Computed values

hybrid DFT (HSE06) run on MgAuZn2 in I-4m2 finished: DOS within ~0.2 eV of EF = 0.194 states/eV per atom, Fermi velocity averaged over the Fermi surface = 12.72 10⁵ m/s
WC run on Mg₄RhAu intermetallic in P4/mmm finished: DOS within ~0.2 eV of EF = 0.280 states/eV per atom
hybrid DFT (HSE06) run on Ti3Cu in Pm-3n (remark: doubtful: the average over energy may be far from the value at the Fermi level itself, and can even change the other way) finished: DOS within ~0.2 eV of EF = 0.693 states/eV per atom
AM05+SOC run on LaPtZnAl₂ intermetallic in I4mm, lattice fixed to that of SrPtZnAl₂ finished: DOS within ~0.2 eV of EF = 0.604 states/eV per atom
DFT (r2SCAN) run on WC-type NbN in P-6m2, at 7.5 GPa finished: DOS within ~0.2 eV of EF = 0.091 states/eV per atom, Voigt–Reuss–Hill shear modulus = 239.9 GPa, VRH Young's modulus = 589.9 GPa, elastic tensor component C11 = 645.2 GPa, elastic tensor component C12 = 241.5 GPa, elastic tensor component C13 = 162.2 GPa; vs measured: NbN (hexagonal epsilon, P63/mmc) at ambient pressure: shear modulus 201 GPa (ceramic, 300 K, ultrasonic measurements); NbN (hexagonal) at ambient pressure: Young's modulus 480 GPa
r2SCAN+SOC run on SrLaAg₂Sb₂ (strontium lanthanum silver antimonide) in P3̄m1 finished: DOS within ~0.2 eV of EF = 0.356 states/eV per atom
MS-PBEl run on NbCdGa₂ intermetallic in P4/mmm finished: DOS within ~0.2 eV of EF = 0.583 states/eV per atom, Fermi velocity averaged over the Fermi surface = 4.659 10⁵ m/s
DFT (r2SCAN) run on La₃P₂S in Immm finished: DOS within ~0.2 eV of EF = 0.287 states/eV per atom
AM05 run on ordered ScAl₀.₅In₀.₅ in Fm3̄m, lattice fixed to that of Sc₂ZnIn finished: DOS within ~0.2 eV of EF = 0.489 states/eV per atom, Fermi velocity averaged over the Fermi surface = 2.777 10⁵ m/s
HSE12s+SOC run on CaLaPd2As2 in P-3m1, +2.4% uniaxial strain along [11-20] finished: DOS within ~0.2 eV of EF = 0.224 states/eV per atom, uniaxial normal stress (compression negative) = 2.612 GPa
DFT (LDA) run on MgNi₂Al intermetallic in P4/mmm, uniaxial strain ∥ [110]: +0.75% finished: DOS within ~0.2 eV of EF = 0.528 states/eV per atom, Fermi velocity averaged over the Fermi surface = 4.957 10⁵ m/s, strain-induced change in total energy = 0.091 meV/atom, uniaxial normal stress (compression negative) = 0.891 GPa
BEEF-vdW run on BaScPt₂Zn intermetallic in I4̄m2 finished: DOS within ~0.2 eV of EF = 0.589 states/eV per atom